Simulation summary

Within DFT-r2SCAN, TaV3Al12 (P42/mnm) is found to have a shear modulus of 111.8 GPa and a modulus of elasticity in tension of 263 GPa.

LiAl(SeO4)2 (P-4) was studied in DFT-HSE06, where its calculated energy band gap equals 6.12 eV.

Pb5Ti6SnO18 (lead titanium tin oxide) (P4mm) was studied in r²SCAN+rVV10, where its atomic volume equals 12.8 Å³ per atom.

Within r²SCAN+rVV10, Ge2MoS7 (P2) is found to have an E_form of -0.47 eV/atom.

Within DFT-r2SCAN, the Ca-Ru-Cu compound Ca3RuCu2 (P-1) is found to have an atomic volume of 23.6 Å³ per atom.

Within DFT-r2SCAN, PdSc2O4 (palladium scandium oxide) (Pbcn) is found to have a calculated minimum vertical gap between the valence and conduction bands of 0.57 eV.

Zr2SnSb3 (zirconium tin antimonide) (P-4m2) was studied in DFT-r2SCAN, where its shear modulus equals 42 GPa and its modulus of elasticity in tension equals 109 GPa.

Within PBEsol+DMFT at 600 K with a fixed double counting, paramagnetic, L10 CoNi (P4/mmm) is found to have a DMFT-calculated electronic gap of the paramagnet of 0.0 eV, a correlation-induced mass enhancement calculated with DMFT of 2.31, a linear specific-heat coefficient γ (DMFT, per f.u.) of 39.5 mJ/(mol K²), a largest equal-time local moment ⟨m_z²⟩^(1/2) from dynamical mean-field theory (DMFT) of 1.68 Bohr magnetons and a largest screened local moment along one axis from paramagnetic DMFT of 1.02 Bohr magnetons.

Gd2Ni2O5 (Pbam) was studied in r²SCAN+U (remark: the magnetic order is undecided), where its spontaneous magnetization equals 0.00 T and its energy change from FM to the most stable non-FM ordering equals -35 meV per magnetic atom.

Within r²SCAN+U, SrLa2MnO6 (Pc) is found to have an atomic volume of 14.1 Å³ per atom.

K3P (P63/mmc) was studied in HSE06 with spin-orbit coupling, where its calculated energy band gap equals 0.88 eV.

Within DFT-r2SCAN, ScAl2N3 (scandium aluminum nitride) (P3m1) (remark: the magnetic order is undecided) is found to have a magnetic moment per atom of 0.01 Bohr magnetons per atom.

Within DFT-r2SCAN, TiMoSi2 (titanium molybdenum silicide) (P21/m) is found to have an E_form of -0.52 eV/atom.

Within DFT-r2SCAN, Zn4CO (P1) is found to have an E_form of -0.46 eV/atom.

Experimentally, BiNbO4 (P-1) has a band gap of 3.36 eV (powder, diffuse reflectance). Within DFT-r2SCAN, BiNbO4 (bismuth niobium oxide) (Cc) is found to have a calculated minimum vertical gap between the valence and conduction bands of 3.79 eV.

MnFeSc2O6 (manganese iron scandium oxide) (Ibca) was studied in r²SCAN+U, where its bulk modulus B equals 171 GPa.

Within r²SCAN+rVV10, ordered CrSeI0.5Br0.5 (Pmm2) (remark: the magnetic order is undecided) is found to have a magnetic moment per atom of 1.00 Bohr magnetons per atom.

Sc6Zr3Ru4Cd2Zn3 (P-3m1) was studied in r²SCAN+rVV10, where its shear modulus equals 56 GPa and its modulus of elasticity in tension equals 144 GPa.

Within r²SCAN+rVV10, ScTi3Sb4 (scandium titanium antimonide) (R-3m) (remark: the magnetic order is undecided) is found to have a largest local moment of 0.35 Bohr magnetons, a spontaneous magnetization of 0.00 T, an abs(P(E_F)) of 0.00 % and an energy change from FM to the most stable non-FM ordering of -1 meV per magnetic atom.

K2Si2O5·10H2O (C2) was studied in r²SCAN+rVV10, where its E_form equals -1.46 eV/atom.

TbInZrS5 (terbium indium zirconium sulfide) (P21/c) was studied in r²SCAN+rVV10, where its volumetric mass density equals 5.20 g/cm^3 and its energy above the convex hull of competing phases equals 78 meV per atom.

Within r²SCAN+U, BaCaTiF7 (P21/c) is found to have an atomic volume of 14.5 Å³ per atom.

In experiments on BaMoO3 (cubic perovskite, Pm-3m), the formation enthalpy is -1228 kJ/mol (powder, 298.15 K, oxygen bomb calorimetry). Within DFT-r2SCAN, BaMoO3 (P63/mmc) is found to have an E_form of -2.62 eV/atom.

Within r²SCAN+rVV10, GeMoO5 (Pnma) is found to have an atomic volume of 13.6 Å³ per atom.